Calculated properties

Task: estimate the DFT-HSE06 result for the barium calcium germanide BaCa3Ge2 (Pmc2_1).
Answer: cell parameter a 4.982 Å, unit-cell edge length b 9.161 Å, lattice constant c 8.196 Å, D_calc 3.577 g cm⁻³, average nearest-neighbour interatomic distance 3.103 Å and shortest interatomic distance 2.993 Å

Q: What does rev-vdW-DF2 give for a film with its surfaces parallel to the (110) planes of molybdenum ruthenium silicide MoRu3Si2 (~8 Å thick, indexed on the ordered crystal's axes, outermost Ru replaced by Pt)?
A: The density of states within about 0.2 eV of the Fermi energy is 0.563 states/eV per atom.

Q: What does MS0 give for a neutral niobium antisite on the molybdenum site in niobium molybdenum silicide Nb2MoSi2 (P4/mbm) (simulation box of 30 atoms)?
A: The density of states within about 0.4 eV of the Fermi energy is 0.570 states/eV per atom.

Task: estimate the r²SCAN+SOC result for an antimony substitutional on iridium in iridium germanide IrGe4 (P3_121) (substituted fraction x = 1/6).
Answer: density of states within about 0.4 eV of the Fermi energy 0.279 states/eV per atom

Task: estimate the DFT-HSE06 result for a film with its surfaces parallel to the (010) planes of strontium nickel fluoride SrNiF4 (~7 Å thick, indexed on the ordered crystal's axes, outermost F replaced by Br).
Answer: magnetic moment per atom 0.33 Bohr magnetons per atom

Task: estimate the DFT-HSE06 result for the (100) facet of Zr2TiGeO8 (Imm2) (9.9-Å-thick slab).
Answer: surface energy σ 1.01 J/m2

Task: estimate the SevenNet-l3i5 (machine-learned potential) result for a vanadium substitutional on chromium in W3Cr intermetallic (Fm-3m) (substituted fraction x = 1/8).
Answer: substitution energy -0.60 eV

Q: What does DFT-PBEsol give for ditantalum pentoxide (Pbam)?
A: The effective mass of electrons is 0.69 mₑ.

Q: What does DFT-HSE06 give for the (010) facet of yttrium palladium selenide Y7Pd2Se2 (Imm2) (22.7-Å-thick slab)?
A: The calculated band-gap energy is 0.00 eV.

Q: What does PBEsol+DMFT give for the (110) facet of vanadium rhodium antimonide VRhSb (F-43m) (6.4-Å-thick slab)?
A: The calculated band-gap energy is 0.00 eV.

Q: What does DFT-r2SCAN give for Ag substituting for In in Hf6FeIn2 (P-62m) (1 in 6) (remark: doubtful)?
A: The substitution energy is 1.11 eV.

In experiments on CaAg2Ge2 (I4/mmm), the volume is 20.49 Å³/atom (diffraction).
Q: What does DFT-PBEsol give for the calcium silver germanide CaAg2Ge2 (I4/mmm)?
A: The cell volume per atom is 19.9 Å^3/atom.

Q: What does r²SCAN+SOC give for Pd substituting for Si in A15 Mo3Si (Pm-3n) (25% Pd)?
A: The density of states within about 0.4 eV of the Fermi energy is 0.513 states/eV per atom.

Task: estimate the r²SCAN+D3(BJ)-ATM result for the (11-20) surface of YScAsTe (R3m) (10.0 Å film).
Answer: density of states within about 0.2 eV of the Fermi energy 0.329 states/eV per atom

Task: estimate the OFR2 result for CsKNaUCl6 (F-43m).
Answer: effective mass of electrons 0.51 mₑ

Task: estimate the DFT-PBEsol result for SrMgPd2Hg intermetallic (F222).
Answer: calculated band-gap energy 0.00 eV

Task: estimate the DFT-r2SCAN result for the (10-10) facet of lithium iridium fluoride LiIrF6 (R-3) (4.5-Å-thick slab).
Answer: ionization potential 7.90 eV

Task: estimate the DFT-PBEsol result for Zr4GaCo intermetallic (I422).
Answer: K_0 124 GPa

Task: estimate the DFT-r2SCAN result for Co4PtNi4 intermetallic (I4/mmm).
Answer: ΔH_f -0.06 eV/atom

Q: What does PBEsol+DMFT give for the (100) surface of SrMoNiP2 (I-4m2) (3.9 Å film)?
A: The largest long-lived d-shell local moment in the paramagnetic state is 1.133 Bohr magnetons and the maximum short-time (τ = 0) d-shell moment is 2.052 Bohr magnetons.

Task: estimate the r²SCAN+SOC result for the (11-20) surface of In5N2PAs2 (R3m) (7.9 Å film).
Answer: ionization potential 5.27 eV

Task: estimate the PET-MAD-S 1.6 (machine-learned potential) result for CsRbBr2F2 (Cmcm).
Answer: K_0 21 GPa

Q: What does PET-OMat-S (machine-learned potential) give for a neutral Bi vacancy in Pd6AgBi (P4/mmm) (32-atom cell, from the pure elements)?
A: The defect formation enthalpy ΔH_f is 2.79 eV.

Q: What does DFT-HSE06 give for the (110) facet of nickel diselenide (I4_1/amd) (9.7-Å-thick slab)?
A: The density of states within about 0.2 eV of the Fermi energy is 0.449 states/eV per atom.

Q: What does r²SCAN+rVV10 give for a neutral gallium antisite on the lithium site in lithium rhodium gallium oxide LiRh4GaO8 (F-43m) (relative to the pure elements, supercell of 56 atoms)?
A: The defect formation enthalpy ΔH_f is 2.66 eV.

Task: estimate the DFT (LDA) result for a neutral Sc interstitial in Sc3As2Te (I4/mmm) (30-atom cell, from the pure elements) (remark: doubtful: it includes the strain energy of another functional's geometry).
Answer: defect formation enthalpy ΔH_f 2.40 eV

Q: What does HISS give for a film with its surfaces parallel to the (010) planes of silver cobalt nickel fluoride AgCo2NiF8 (~10 Å thick, indexed on the ordered crystal's axes, outermost F replaced by H)?
A: The calculated band-gap energy is 0.00 eV.

Task: estimate the BEEF-vdW result for the (100) surface of Y2Ni2Cu3 (C2/m) (8.8 Å film).
Answer: electron work function 3.25 eV

Task: estimate the PBEsol+DMFT result for MgRh2Al intermetallic (Fm-3m).
Answer: largest long-lived d-shell local moment in the paramagnetic state 0.028 Bohr magnetons and maximum short-time (τ = 0) d-shell moment 1.069 Bohr magnetons

Q: What does r²SCAN+D3(BJ)-ATM give for a germanium substitutional on nitrogen (next to 3 Al and 1 In) in indium aluminum nitride InAl4N5 (I-4) (substituted fraction x = 1/20)?
A: The net magnetic moment of the simulation cell (spin only) is 1 Bohr magnetons and the maximum local spin moment is 0.231 Bohr magnetons.

Q: What does DFT-HSE06 give for the (110) facet of CaBi intermetallic (P4/mmm) (7.9-Å-thick slab) (remark: doubtful: it includes the strain energy of another functional's geometry)?
A: The surface energy σ is 0.49 J/m2.

Task: estimate the r²SCAN+rVV10 result for a neutral vacant rhodium site in TiRhAl5 intermetallic (P4/mmm) (relative to the pure elements, supercell of 28 atoms) (remark: doubtful: it includes the strain energy of another functional's geometry).
Answer: defect formation enthalpy ΔH_f 3.33 eV